Calculations on Pd2Au2Sn (P3m1) with DFT-r2SCAN yield a mean atomic volume of 19 Å³ per atom. Calculations on Cl3NaSn (Pm) with SCAN yield a mean atomic volume of 32 Å³ per atom. Calculations on Au2BiSn (Amm2) with DFT-PBEsol (remark: doubtful) yield a D(E) averaged from about 0.4 eV below to about 0.4 eV above EF of 0.398 states/eV per atom. With rev-vdW-DF2, we obtain for S (C2/c) (+3% shear strain between [010] and [001]) an electron effective mass m* of 0.40 m_e. Calculations on PbMg2Zn2SeTe4 (Cm) with DFT-r2SCAN yield a mean bond length between the Pb site and its 4 nearest neighbours of 3.176 Å. With MACE-MPA-0+D3(BJ) (machine-learned potential), we obtain for Ti3Al (P63/mmc) (-1% biaxial strain in the (11-20) plane) a ΔE vs. the undeformed cell of 1.692 meV/atom and an average in-plane stress (tensile positive) of -1.631 GPa. With PBEsol+D3(BJ), we obtain for CSe2 (P42/mnm) (at 0.5 GPa) (remark: doubtful) a hole effective mass mh* harmonically averaged over directions of 0.631 m_e. With DFT-r2SCAN, we obtain for AlNi4Sc2Si3 (P-4m2) (+1.12% shear strain between [110] and [001]) a nearest-neighbor distance averaged over all atoms of 2.378 Å, a shortest bond length from Si to its first coordination sphere of 2.199 Å and a longest Si bond length in the first coordination shell of 2.332 Å. Calculations on AlInO6W (P-31c) (+1.2% biaxial strain in the (11-20) plane) with DFT-PBEsol (remark: doubtful) yield a hole effective mass mh* harmonically averaged over directions of 1.934 m_e. With DFT-HSE06, we obtain for C4TaTi2V3 (P-3m1) (at 16 GPa) a net spin moment of 0.2 μB per atom. With DFT-PBEsol, we obtain for double perovskite Ba2FeMoO6 (Fm-3m) (-0.8% biaxial strain in the (110) plane) a D(E) averaged from about 0.2 eV below to about 0.2 eV above EF of 0.185 states/eV per atom, a spin polarisation in the vicinity of the Fermi level of -99.97 %, a maximum local spin moment of 3.688 μB, a ΔE vs. the undeformed cell of 1.727 meV/atom and an average in-plane stress (tensile positive) of -2.458 GPa. As measured, unstrained Ba2FeMoO6 (Fm-3m) has an ordered moment of 4.1 μB (for Fe, 10 K, neutron powder diffraction). Calculations on ilmenite-type O3TiZn with revTPSS yield a hole effective mass mh* harmonically averaged over directions of 1.403 m_e.